Within SevenNet-l3i5 (machine-learned potential), cubic AcH2 (Fm-3m) (-0.75% uniaxial strain along [111]) is found to have a ΔE vs. the undeformed cell of 0.075 meV atom⁻¹ and a uniaxial tensile stress (negative in compression) of -0.196 GPa.

Within WC, delafossite CuAlO2 (R-3m) (remark: doubtful) is found to have a directional harmonic mean hole mass ⟨1/m_h*⟩⁻¹ of 1.555 mₑ. Experimentally, it has a hole mass of 0.6 m_e (delafossite 3R, single crystal, in the basal plane, 300 K, ARPES).

Within rev-vdW-DF2, monoclinic HfPtS4 (P2/m) (-1.2% biaxial strain in the (100) plane) is found to have an average volume per atom of 20.1 Å³/atom.

Within PBE, TaAs (F-43m) is found to have a D_calc of 8.682 g/cm³, a mean NN distance of 2.514 Å, a lattice parameter a of 5.806 Å and a minimum nearest-neighbour distance for Ta of 2.514 Å.

orthorhombic W5GeSi9 (Fmm2) (-1% biaxial strain in the (001) plane) was studied in PBE, where its lattice parameter a equals 4.541 Å, its b-axis lattice constant equals 22.70 Å, its lattice constant c equals 7.934 Å, its D_calc equals 10.11 g/cm³, its mean NN distance equals 2.605 Å and its shortest bond length from Si to its first coordination sphere equals 2.592 Å.

Within PBEsol, FeCo2Pd (C2/m) is found to have a net magnetization of 1.64 μB/atom.

cubic Ba2NaRuO6 (Fm-3m) was studied in SevenNet-0 (machine-learned potential) (remark: without LO-TO splitting), where its top zone-centre optical mode equals 688 cm^-1.

Within PBE, monoclinic HfTi3VN5 (Cm) is found to have an average volume per atom of 9.9 Å³/atom.

tetragonal HfNiSi2 (P4/mmm) was studied in LAK, where its DOS within ~0.2 eV of E_F equals 0.444 states/eV per atom and its avg. Fermi velocity v_F equals 5.334 10⁵ m/s.

Within PBE, chalcopyrite BeSiN2 (I-42d) is found to have a total energy with respect to the P-6m2 structure of -1085 meV atom⁻¹.

Within r2SCAN, monoclinic In3GaPAs3 (Pm) is found to have an average volume per atom of 26.3 Å³/atom.

tetragonal BaSrHf2O6 (P4/mmm) (+1% biaxial strain in the (001) plane) was studied in PBE (remark: doubtful), where its directional harmonic mean hole mass ⟨1/m_h*⟩⁻¹ equals 1.286 mₑ.

Mg2PI (R3m) was studied in PBE+D3(BJ), where its elastic stiffness constant C33 equals 36.62 GPa, its elastic stiffness constant C44 equals 5.61 GPa and its Poisson's ratio (Voigt–Reuss–Hill average) equals 0.338.

rhombohedral Mg2Cd3SeTe4 (R3m) was studied in vdW-DF-cx, where its formation enthalpy equals -0.55 eV atom⁻¹.

Within MACE-MPA-0 (machine-learned potential), TaWN2 (Pmm2) is found to have a formation enthalpy of -0.65 eV atom⁻¹.

rhombohedral LuGa2AlO6 (R3) was studied in PBEsol, where its directional harmonic mean hole mass ⟨1/m_h*⟩⁻¹ equals 1.984 mₑ.

Within PBE, rhombohedral Zn7SeTe6 (R-3m) is found to have a formation enthalpy of -0.19 eV atom⁻¹.

cubic BaSnO3 (Pm-3m) (+2.4% biaxial strain in the (110) plane) was studied in HSE06, where its theoretical lowest direct bandgap equals 1.873 eV. In experiments on unstrained BaSnO3 (Pm-3m), the smallest direct gap is 3.5 eV (single crystal, onset of direct absorption, approximate, ellipsometry).

4H-ZnSe (P63mc) was studied in HSE06@PBE, where its theoretical bandgap equals 2.33 eV. Measurements on ZnSe (phase not stated) find a band gap of 2.8 eV (77 K).

trigonal CdZn3S3Se (P3m1) was studied in PBEsol, where its directional harmonic mean hole mass ⟨1/m_h*⟩⁻¹ equals 0.347 mₑ, its shear modulus (VRH average) equals 26.47 GPa, its modulus of elasticity (Hill average) equals 70.48 GPa, its elastic stiffness constant C11 equals 104.5 GPa and its elastic stiffness constant C12 equals 52.59 GPa.

Within rVV10, tetragonal B2NAs (P-4m2) (-0.5% uniaxial strain along [001]) (remark: doubtful: the gap is so narrow that the bands may be crossed or inverted) is found to have a theoretical lowest direct bandgap of 0.101 eV.

monoclinic Sr2Zr2Ir4Ga (C2/m) was studied in optB88-vdW, where its average volume per atom equals 21.1 Å³/atom.

Within LDA, rhombohedral LaSb5O12 (R-3m) (+1.5% biaxial strain in the (0001) plane) is found to have an electron band mass of 1.31 mₑ.

trigonal Zn2SSe (P3m1) (+0.75% biaxial strain in the (0001) plane) was studied in LDA, where its lattice parameter a equals 3.868 Å, its lattice constant c equals 6.287 Å, its D_calc equals 4.929 g/cm³, its mean NN distance equals 2.334 Å, its shortest bond length from S to its first coordination sphere equals 2.301 Å and its longest S–neighbour distance in the first coordination sphere equals 2.340 Å.